We ran HSE06 with spin-orbit coupling on CaSiO3 (Pbca) and found that its offset of the lowest direct bandgap above the fundamental bandgap (HSE06 hybrid functional with spin–orbit interaction) is 0.00 eV and its spin–orbit lowering of the HSE06 gap E_g is 0.00 eV.

We ran DFT-r2SCAN on Na2Sr3Pd (Cmmm) and found that its calculated energy band gap is 0.00 eV.

When Cu3VTe3Se (R3m) is calculated with DFT-r2SCAN, the phononic thermal conductivity κ_ph parallel to the crystallographic a axis at 300 K from the BTE at the r2SCAN level is 6.00 W/mK, the lattice thermal conductivity along the b axis at 300 K (BTE, r2SCAN) is 6.00 W/mK, the lattice contribution to the c-axis thermal conductivity at 300 K from Boltzmann transport theory at the r2SCAN level is 6.14 W/mK, the r2SCAN BTE mean free path Λ_50 at 50% thermal conductivity accumulation at 300 K is 94.0 nm, the mean κ_lat at 300 K with no phonon–isotope scattering (r2SCAN phonon BTE) is 6.18 W/mK and the relative weight of four-phonon processes in the scattering of heat-conducting phonons at 300 K (r2SCAN Boltzmann transport) is 10.6 %.

When Bi2CaBa2 (Pnma) is calculated with DFT-r2SCAN, the formation energy is -1.07 eV/atom.

We ran DFT-r2SCAN on zircon-type ScPO4 and found that its calculated energy band gap is 5.19 eV. In the lab, it shows an optical gap of 7.5 eV (powder, exciton peak in VUV luminescence excitation spectrum).

We ran DFT-r2SCAN on Ga4SrLi (P-6m2) and found that its volume is 20.4 Å³/atom.

When SnSrGeO5 (C2/c) is calculated with DFT-r2SCAN, the ε_elec from r2SCAN is 3.46.

We ran DFT-r2SCAN on the (10-1) facet of IrMgO4 (P2_1/c) and found that its E_surf is 1.33 J/m².